DFT results

1. GeIn2Te (I-42d, #122): HSE06 computed direct band gap 0.39 eV, computed band gap with SOC 0.21 eV, ρ_calc 5.45 g cm⁻³, decomposition energy (negative if stable) 10 meV/atom
2. InO6Y3 (Ia-3, #206): HSE06 computed direct band gap 4.06 eV [experiment: Y1.5In0.5O3 (alloy, Ia-3): band gap = 4.7 eV (film, UV-vis transmission)]
3. GeO8Ti3 (Amm2, #38): r2SCANh computed direct band gap 2.96 eV, ρ_calc 4.74 g cm⁻³, decomposition energy (negative if stable) 33 meV/atom
4. Mg4TeS3 (Pm-3m): HSE06 computed direct band gap 2.68 eV, computed band gap with SOC 2.56 eV, ρ_calc 3.36 g cm⁻³, decomposition energy (negative if stable) 142 meV/atom
5. Bi2Sn2Te5 (P-3m1, #164): HSE06 computed direct band gap 0.81 eV
6. AgCdGaS3 (Cm, #8): HSE06 computed direct band gap 1.53 eV, computed band gap with SOC 1.50 eV
7. AgCu2S4Sb (I-42m, #121): HSE06 computed direct band gap 0.72 eV
8. La4RhO7 (C2/m): HSE06 computed direct band gap 1.41 eV
9. wurtzite-stannite Cu2ZnGeS4 (Pmn21): HSE06 computed direct band gap 1.83 eV, computed band gap with SOC 1.83 eV, ρ_calc 4.31 g cm⁻³, decomposition energy (negative if stable) -14 meV/atom [experiment: smallest direct gap = 2.38 eV (300 K, electrolyte electroreflectance), band gap = 2.25 eV (wurtz-stannite, direct), density = 4.34 g/cm³ (orthorhombic, experimental density)]
10. BeTe2Zn (P-4m2, #115): HSE06 computed direct band gap 2.79 eV, computed band gap with SOC 2.22 eV
11. BaCa2MgO8Si2 (P-3, #147): HSE06 computed direct band gap 7.05 eV, computed band gap with SOC 6.93 eV, ρ_calc 4.07 g cm⁻³, decomposition energy (negative if stable) 12 meV/atom
12. Al3CaLiN4 (I4_1/a, #88): HSE06 computed direct band gap 4.55 eV
13. IrVO5 (C2/c): r2SCANh computed direct band gap 1.02 eV, ρ_calc 5.88 g cm⁻³, decomposition energy (negative if stable) 82 meV/atom
14. bismuth tungstate (Aea2, #41): HSEsol computed direct band gap 3.21 eV, computed band gap with SOC 3.20 eV, ρ_calc 9.51 g cm⁻³, decomposition energy (negative if stable) -42 meV/atom [experiment: Bi2WO6 (Pca21): density = 9.5 g/cm³]
15. orthorhombic gadolinium chromite: r2SCAN+U computed direct band gap 2.99 eV, computed band gap with SOC 2.93 eV [experiment: optical gap = 3.21 eV (from a Tauc plot for a direct gap, at an unstated temperature, by diffuse reflectance, on a powder), band gap = 3.21 eV (powder, UV-Vis diffuse reflectance)]
16. Ge2O5W (P2_1/c, #14): HSE06 computed direct band gap 3.24 eV
17. CaPb3Te4 (Cmmm, #65): HSE06 computed direct band gap 1.34 eV
18. rhombohedral perovskite lanthanum aluminate: HSE06 computed direct band gap 5.37 eV [experiment: band gap = 5.6 eV (single crystal, optical measurement)]
19. cubic scandium oxide: HSE06 computed direct band gap 5.69 eV [experiment: band gap = 5.9 eV (single crystal)]
20. AgGaSnS4 (I-4): HSE06 computed direct band gap 2.59 eV
21. DyLiO2 (Pnma, #62): r2SCAN0 (remark: 4f levels left out) computed direct band gap 7.48 eV
22. AgAlHg2S4 (I-42m, #121): HSE06 computed direct band gap 1.61 eV
23. beta-hafnium molybdate: r2SCANh computed direct band gap 4.28 eV, computed band gap with SOC 4.20 eV, ρ_calc 5.86 g cm⁻³, decomposition energy (negative if stable) -9 meV/atom
24. olivine-type CaGeMgO4: HSE06 computed direct band gap 5.60 eV
25. PtSe (P42/mmc): HSE06 computed direct band gap 1.26 eV
26. Cs2NiCl5 (P4/mmm): HSE06 computed direct band gap 1.84 eV, computed band gap with SOC 1.80 eV
27. CaO3Sr2 (P-3m1, #164): HSE06 computed direct band gap 5.07 eV, computed band gap with SOC 4.85 eV
28. O13Pb4TeZr3 (R3m, #160): HSE06 computed direct band gap 3.37 eV, computed band gap with SOC 2.46 eV
29. Sr2GdRuO6 (P21/c): HSE06 computed direct band gap 2.51 eV
30. O12Ti3W2 (Pbcn, #60): HSE06 computed direct band gap 3.85 eV
31. chalcopyrite As2MgSn: HSE06 computed direct band gap 1.24 eV, computed band gap with SOC 1.16 eV
32. CdNa2S4Sn (I-4, #82): HSE06 computed direct band gap 3.01 eV, computed band gap with SOC 3.01 eV